Computed values

Formula; Space group; System; Method; Remark; Result; measured
K₂AgVTe₄; Fddd, no. 70; -; GGA-PBE; -; E_form -0.60 eV/atom; -
TaAs2; C2/m; +1.6% biaxial strain in the (010) plane; GGA-PBEsol; without LO-TO splitting; ω_max(Γ) 261 cm⁻¹; TaAs2 (C2/m): highest zone-centre phonon = 286 cm⁻¹ (by Raman scattering, on a single crystal)
GaAlSb₂; P4̄m2, no. 115; at 1 GPa; GGA-PBE; -; volume strain ε_V -1.989 %; -
HfSeTe; -; free-standing 2D crystal; HSE03; doubtful: so small a gap may close between the k-points; computed bandgap energy 0.04 eV; -